Calculated properties

Crystal & Symmetry & System & Functional & Remark & Result & measured \\
\hline
SmCuAl & P-62m & - & Meep, on r2SCAN & - & wire grid polarizer contrast ratio at 365 nm 27.8 dB; transmission of the wire grid at 365 nm 66 % & - \\
Ni₄AlSi₃ & No. 146 & - & r2SCAN & - & root-mean-square Fermi speed ⟨v_F²⟩^(1/2) 4.26 10⁵ m/s; intraband plasma frequency for a-axis polarisation 3.13 eV; intraband plasma frequency for b-axis polarisation 3.13 eV; Drude plasma frequency for E ∥ c 3.05 eV & - \\
MgBe₂Te₃(221̄) & No. 9 & - & r2SCAN & - & surface formation energy 0.49 J m⁻² & - \\
Sr₂MnRuO₆(110) & No. 87 & - & r2SCAN & - & surface formation energy 1.31 J m⁻² & - \\
Y₂MnFeO₆ & No. 14 & - & HSE06 & - & calculated minimum direct band gap 2.25 eV & - \\
NdZnSbO & No. 129 & - & HSE06 & 4f levels left out & calculated minimum direct band gap 0.83 eV & - \\
Hf4CO & P21/c & - & r2SCAN+rVV10 & - & magnetic moment per atom 0.00 μB per atom & - \\
GaAlS₃ & No. 9 & - & PBEsol, with HSE06's band energies & - & relative contribution of acoustic phonons to the resistivity for conduction electrons, to the nearest 5 per cent 10 %; electron momentum scattering time 22 fs; μ_n from full matrix elements, maximum over axes 120 cm²/(V s); magnitude of the thermoelectric power α for electron doping of 10¹⁸ cm⁻³ within that model 330 μV/K; conduction-band density-of-states mass from the HSE06 band structure 0.36 mₑ; n-type weighted mobility μ_n(m_d*/m_0)^(3/2) 22 cm²/(V s) & - \\
Sc₃TaZn₃ & No. 160 & - & r2SCAN & - & calculated electronic band gap 0.00 eV & - \\
Ag₂MgGeO₄ & No. 31 & - & HSE06 & - & calculated minimum direct band gap 2.24 eV & - \\
defect chalcopyrite zinc gallium sulfide & - & - & HSE06, of the electrons alone, at long wavelengths & - & refractive index anisotropy (Δn) 0.021; refractive index n 2.283 & - \\
SrLa₂Te₄ & No. 122 & temperature: 300, mass of: Te, mass: 19.0 & Boltzmann equation in r2SCAN, with Te's mass set to 19 & - & share of κ_lat due to interband phonon tunnelling at 300 K (r2SCAN, Boltzmann equation, mass substitution on one element) 11.53 %; relative weight of four-phonon processes in the scattering of heat-conducting phonons at 300 K after changing the mass of one atomic species (r2SCAN Boltzmann transport) 7.4 %; phonon mean free path at 50% cumulative lattice thermal conductivity at 300 K (BTE, r2SCAN, one element's mass changed) 31.1 nm; a-axis lattice thermal conductivity κ_lat at 300 K with mass substitution on one element (r2SCAN, phonon BTE) 1.43 W/(m·K); b-axis lattice thermal conductivity at 300 K (BTE, r2SCAN) with the atomic mass of one element changed 1.43 W/(m·K); lattice thermal conductivity along the c axis at 300 K (BTE, r2SCAN, one element's mass modified) 1.36 W/(m·K) & - \\
La₃ZrO(100) & No. 221 & - & r2SCAN+rVV10 & - & surface formation energy 1.10 J m⁻² & - \\
Sr₃MgSi₈(011̄2) & No. 155 & - & r2SCAN & - & surface formation energy 0.75 J m⁻² & - \\
AgNpSe₂ & No. 14 & - & r2SCAN with independent particles and HSE06's gap, where absorption reaches 1 per μm & 0.38 eV above the gap & photon energy at which the absorption coefficient reaches 1 μm⁻¹ 1.81 eV & - \\
Sc₄C₃(100) & No. 220 & - & r2SCAN & may be polar & surface formation energy 2.13 J m⁻² & - \\
YSc₃O₆ & No. 206 & - & r2SCAN+rVV10 & - & G 80 GPa; elastic modulus (E) 208 GPa & - \\
hafnium monosulfide & No. 225 & gap: HSE06, wavelength: 365, period: 100, width: 30, height: 150 & an index that was given by hand & with an index that was given by hand & wire grid polarizer contrast ratio at 365 nm 9.9 dB; transmission of the wire grid at 365 nm 53 %; thin-film refractive index (n) at λ = 365 nm 0.17; k (film, λ = 365 nm) 2.30 & - \\
Rb₂PO₃ & No. 12 & - & BSE on r2SCAN & - & linear dichroism at the O 1s absorption edge 3.47 Mb; E_CBM − E_peak for the first O K-edge XANES peak (BSE) 1.3 eV & - \\
Al₄Te₂Se₃ & No. 12 & - & Eliashberg theory (on r2SCAN's linear response, with PBEsol's spin-orbit correction) & - & electron–phonon coupling constant times mean square phonon energy (r2SCAN, including any spin–orbit correction) 122 meV²; Allen-Dynes logarithmic average frequency ω_ln (r2SCAN, any SOC correction included) 12.0 meV & - \\
GdRuO₄ & No. 15 & - & r2SCAN & - & magnetic moment per atom 0.00 μB per atom & - \\
Er₅Rh₂O₁₂ & No. 12 & - & HSE06 & 4f levels left out & calculated minimum direct band gap 0.85 eV & - \\
HfTiIr & Imma & (103) surface & r2SCAN & - & electron work function 3.87 eV & - \\
w-aluminium nitride(112̄0) & - & - & r2SCAN & - & surface formation energy 2.51 J m⁻² & - \\
Zr₃Zn₃C(100) & No. 227 & - & r2SCAN & - & surface formation energy 2.10 J m⁻² & - \\
Nb2CuSi2 & Immm & - & phonons alone in r2SCAN, at 300 K & - & conduction-electron mean free path at 300 K calculated with r2SCAN plus any correction for spin-orbit interaction 6.3 nm; ρ_ph(300 K) from r2SCAN with any SOC correction 23.46 μΩ-cm & - \\
DyRuB₂ & No. 62 & - & r2SCAN & - & superconducting gap variation over the Fermi surface (r2SCAN) 48 %; superconducting coherence length in the clean limit 5.3 nm; r2SCAN London penetration depth λ_L in the clean limit 132 nm; electron–phonon coupling constant times mean square phonon energy in r2SCAN 1532 meV²; Allen-Dynes logarithmic average frequency ω_ln calculated with the r2SCAN functional 24.5 meV & - \\
Ba₂Cd₃Bi₄ & No. 64 & - & r2SCAN & - & ΔE_f -0.59 eV/atom & - \\
SrCuScTe₃ & No. 63 & - & r2SCAN & - & r2SCAN electron-phonon coupling constant λ at a doping of 0.05 holes per atom 0.184; r2SCAN logarithmically averaged phonon energy ħω_log at a doping of 0.05 holes per atom 9.2 meV; r2SCAN-based critical temperature for superconductivity in anisotropic theory under p-type doping of 0.05 holes per atom 0.0 K; SC transition temperature (r2SCAN, hole-doped, 0.05 h⁺/atom) 0.0 K & - \\
Sc₂(SeO₃)₂(SeO₄) & No. 14 & - & r2SCAN+rVV10 & - & volume 14.4 Å^3/atom & volume = 14.50 Å³/atom (298 K, diffraction) \\
B2 MnNi & No. 221 & - & r2SCAN & - & degree of current spin polarization (negative when minority-spin dominated) 80 %; minimum directional plasma frequency 6.34 eV; largest plasma energy ħω_p along any direction 6.34 eV; ρλ product 10.0 10⁻¹⁶ Ω m²; product of bulk resistivity and mean free path along the most favourable axis 10.0 10⁻¹⁶ Ω m²; highest ρλ among the transport axes 10.0 10⁻¹⁶ Ω m² & - \\
ErNiSi3 & Cmmm & - & r2SCAN & - & bulk modulus B 133 GPa & - \\